[DFT (PBEsol)] Ta-Al compound TaAl [C2/m]: mean atomic volume = 17 Å3/atom
[DFT (PBE)] bcc elemental iron [Im-3m]: magnetic moment per atom = 2.2 Bohr magnetons per atom; vs experiment: saturation moment per atom 2.216 μB (extrapolated to 0 K)
[DFT (PBE)] Sn₂Ge₅Si₅ [P3m1], +1% axial strain in the [11-20] direction: elastic strain energy = 0.841 meV/atom, longitudinal stress in uniaxial tension (+) or compression (−) = 1.101 GPa
[LDA (VWN)] scandium aluminum nitride Sc₅AlN₆ [P-6m2]: theoretical direct gap Eg,dir = 1.339 eV
[PBEsol+U] NiO₈Cl₂, two-dimensional structure, in-plane εxx = εyy = -0.5%: magnetic moment per atom = 0.2 Bohr magnetons per atom
[GFN1-xTB (tight binding)] CaF2-type nickel disilicide, under uniaxial strain of +3.6% in the [001] direction, other dimensions fixed: elastic strain energy = 4.666 meV/atom, longitudinal stress in uniaxial tension (+) or compression (−) = 2.692 GPa
[DFT (PBEsol)] MgCdSnGeO6 [R3], -1.5% biaxial strain in the (0001) plane: average electron effective mass = 0.24 m₀
[DFT (PBEsol)] CdSnP2 [R3m], +1.5% uniaxial strain along [0001], other dimensions held: theoretical band gap = 0.0 eV; vs experiment: unstrained CdSnP2 (chalcopyrite, I-42d): band gap 1.17 eV (298 K, direct)
[PW91] GaBP₂ [P3m1], +2% isotropic strain within the (0001) plane: theoretical band gap = 0.5 eV
[DFT (PBEsol)] Zn₂SSe [P3m1]: length of lattice vector a = 3.886 Å, unit-cell parameter c = 19.09 Å, density = 4.826 g/cc, average nearest-neighbor distance = 2.357 Å, shortest Zn–X distance (X in the first shell) = 2.317 Å, largest Zn–ligand distance in the first coordination shell = 2.449 Å
[DFT (PBEsol)] PdPtTe2 [P-3m1], at 3 GPa: mean atomic volume = 21 Å3/atom
[DFT (LDA)] HfPtSe₂Te₂, two-dimensional structure, in-plane εxx = εyy = +1.5%: average nearest-neighbor distance = 2.588 Å, height difference Δz between the highest and lowest atoms = 3.388 Å, shortest Te–X distance (X in the first shell) = 2.644 Å, largest Te–ligand distance in the first coordination shell = 2.943 Å
[DFT (PBEsol)] B4 magnesium monoxide: theoretical band gap = 3.4 eV; vs experiment: MgO (Fm-3m): band gap 7.8 eV
[RPBE] HfZrCrN3 [P3m1], on the lattice of HfZrTiN3: theoretical band gap = 0.0 eV
[DFT (PBE)] Cd4SeTe3 [Cm], -1.2% biaxial strain in the (100) plane: mean atomic volume = 34 Å3/atom
[PET-OMat-S (machine-learned potential)] Ru-Co-Pt-Ni compound RuCoPtNi [Pmm2]: modulus of rigidity (Hill average) = 108.8 GPa, isotropic Young's modulus in the Voigt–Reuss–Hill (VRH) scheme = 277.3 GPa, νH = 0.274, polycrystalline P-wave velocity = 5.094 km s⁻¹, polycrystalline transverse sound velocity = 2.842 km s⁻¹, elastic-constant Debye temperature TD = 403.3 K
[DFT (PBEsol)] zirconium titanium molybdenum nitride ZrTiMo₄N₆ [P-3m1], +2.25% (0001) biaxial strain, out-of-plane dimension fixed: density of states N(E) averaged over approximately EF ± 0.4 eV = 0.401 states/eV per atom, elastic strain energy = 21.97 meV/atom, mean biaxial stress (tension positive) = 14.95 GPa
[MACE-MPA-0 (machine-learned potential)] iron cobalt nickel boride FeCo₂NiB₄ [Pm], -3% isotropic strain within the (100) plane: elastic strain energy = 20.94 meV/atom, mean biaxial stress (tension positive) = -14.77 GPa
[DFT (PBE)] potassium copper niobium selenide KCu₂NbSe₄ [Ama2], -1.6% isotropic strain within the (001) plane: mean atomic volume = 26 Å3/atom; vs experiment: unstrained KCu2NbSe4 (Ama2): volume 25.42 Å³/atom (diffraction)
[SevenNet-l3i5 (machine-learned potential)] Pd-Sc-Hg compound Pd₂ScHg [Fm-3m] (remark: without LO-TO splitting): maximum zone-center phonon frequency (no LO-TO splitting) = 156 cm^-1
[PBE+D3] rocksalt mercury(II) telluride [Fm-3m]: mean atomic volume = 28 Å3/atom; vs experiment: HgTe (F-43m): volume 33.50 Å³/atom (diffraction)
[DFT (r2SCAN)] BiSbS3, sheet, +0.75% uniaxial strain in its plane, at right angles to a shortest lattice vector: elastic strain energy = 0.320 meV/atom, in-plane uniaxial stress (+ tensile, − compressive) = 0.551 N/m
[DFT (PBEsol)] mercury zinc telluride HgZnTe₂ [P-4m2]: ΔHf = -0.3 eV atom⁻¹
[DFT (r2SCAN)] tantalum tungsten nitride TaW₃N₄ [Amm2], -1% isotropic strain within the (001) plane: density of states N(E) averaged over approximately EF ± 0.2 eV = 0.438 states/eV per atom, elastic strain energy = 5.381 meV/atom, mean biaxial stress (tension positive) = -8.331 GPa
[DFT (r2SCAN)] indium gallium aluminum sulfide In₂GaAlS₆ [R3], R3 atomic arrangement with 88% mixed pairs (remark: doubtful: it includes the strain energy of another functional's geometry): ΔE relative to the R3 ordered structure (25% unlike pairs) = 18.52 meV/atom
[DFT (PBE)] diantimony tritelluride (Sb₂Te₃), two-dimensional structure, in-plane εxx = εyy = +1.5% (remark: without LO-TO splitting): maximum zone-center phonon frequency (no LO-TO splitting) = 164 cm^-1
[DFT (PBE)] elemental tin (Sn) [Fm-3m]: mean atomic volume = 29 Å3/atom; vs experiment: Sn (I41/amd): volume 27.05 Å³/atom (diffraction)
[r2SCAN+rVV10] B2 PtAl [Pm-3m]: mean atomic volume = 14 Å3/atom
[rev-vdW-DF2] In3GaSe4 [P3m1], +1% biaxial strain in the (0001) plane: εzz (z normal to the (0001) plane) = -0.713 %
[HSE06@PBE] Li₂NbAsO₆ [R3]: theoretical band gap = 4.8 eV
[EAM (force field)] Zr-Mo-Fe compound Zr₄Mo₅Fe₃ [C2/m], +2% axial strain in the [010] direction: elastic strain energy = 4.706 meV/atom, longitudinal stress in uniaxial tension (+) or compression (−) = 4.490 GPa
[DFT (PBEsol)] zincblende SiGe: theoretical direct gap Eg,dir = 1.578 eV